{"compound": "MgZn2O3", "space_group": "P3m1, #156", "method": "LDA", "calculated smallest direct gap [eV]": 1.455, "lab value": "MgZn2O3 (alloy, P63mc): band gap = 3.99 eV (film, optical transmission)"}
{"compound": "V3Mn3Sn2", "space_group": "Pm, #6", "system": "-2% uniaxial strain along [010]", "method": "PBEsol", "longest distance from V to its first shell of neighbours [Å]": 3.171, "mean transverse strain [%]": 0.649}